ZrS2 (Fm-3m) was studied in PBE+D3(BJ), where its volume equals 19.8 Å³ per atom.
In2Al2SbPAs2 (P1) (ordering with P1 symmetry, 56% of pairs unlike) was studied in DFT (PBE), where its volume equals 27.1 Å³ per atom.
ordered Ga0.75In0.25N (Cm) was studied in MACE-MPA-0 (machine-learned potential), where its volume equals 12.6 Å³ per atom.
ordered V3Ge0.5Si0.5 (Pm-3) (uniaxially strained by -1.2% along [001]) was studied in DFT (PBE), where its volume equals 13.2 Å³ per atom.
ordered Ge0.75Si0.25O2 (C2/m) was studied in DFT (PBE), where its volume equals 9.3 Å³ per atom.
Within PET-OMAD-S (machine-learned potential), Sr3ZrHfTiO9 (Amm2) (-0.75% biaxial strain in the (100) plane) is found to have a volume of 13.1 Å³ per atom.
C14 Laves phase NbFe2 (P63/mmc) (+2% biaxial strain in the (0001) plane) was studied in PET-OMat-S (machine-learned potential), where its volume equals 13.4 Å³ per atom.
Pb8Cd2S5Te5 (Cm) (+2% uniaxial strain along [100]) was studied in DFT (PBE), where its volume equals 31.6 Å³ per atom.
In the lab, unstrained PbTe (Fm-3m) shows a volume of 33.60 Å³/atom (diffraction). altaite (PbTe) (biaxially strained by -1% in the (110) plane) was studied in DFT (PBE), where its volume equals 34.9 Å³ per atom.
Cd3SeTe2 (Imm2) was studied in r2SCAN+rVV10, where its volume equals 32.5 Å³ per atom.
When unstrained NbC (Fm-3m) is measured, the volume is 11.16 Å³/atom (diffraction). NbC (F-43m) (uniaxially strained by +0.75% along [111]) was studied in DFT (PBEsol), where its volume equals 13.8 Å³ per atom.
Within DFT (PBEsol), BaPbSn2O6 (I4mm) is found to have a volume of 13.9 Å³ per atom.